[MACE-MPA-0 (machine-learned potential)] orthorhombic Co6Mn5Pd in No. 65: lowest optical phonon frequency at Γ (imaginary shown as negative) = 80.13 cm⁻¹
[HSE] IrF4 in Fdd2, at 7.5 GPa: largest local spin magnetic moment μ_spin = 0.735 μ_B
[HSE] trigonal Al6BN8Sc in No. 156: computed direct band gap = 4.304 eV
[HSE12] rhombohedral Au3Cu2 in No. 166: computed band gap = 0.0 eV
[r²SCAN] trigonal Co7CuTa3Ti in No. 156 (remark: doubtful: it includes the strain energy of another functional's geometry): formation energy per atom = -0.1 eV per atom
[PET-OMat-S+D3(BJ) (machine-learned potential)] triclinic AlBrI2 in No. 2, at 4 gigapascals: average volume per atom = 30 Å^3/atom
[BEEF-vdW] rhombohedral CaINSr in No. 166 (remark: without LO-TO splitting): highest Γ-point phonon frequency = 420 cm⁻¹
[r²SCAN] orthorhombic Al6Mn in No. 63: a = 7.475 angstrom, lattice constant b = 6.398 angstrom, unit cell dimension c = 8.724 angstrom, density = 3.452 g/cm³, mean nearest-neighbour (NN) spacing = 2.480 angstrom; vs experiment: a = 7.552, b = 6.498, c = 8.87 Å (on the paper's own axes), density 3.31 g/cm³ (X-ray density, X-ray diffraction)
[HSE] UPdBi2 in P4/nmm: magnetization M = 0.0 μB per atom
[optPBE-vdW] orthorhombic AlPt2 in No. 62: density of states N(E) averaged over approximately EF ± 0.4 eV = 0.364 states/eV per atom
[HSE] monoclinic PbS6Sn5 in No. 12: computed band gap = 0.0 eV
[TPSSh] rhombohedral AsS3Sn in No. 148: computed band gap = 1.5 eV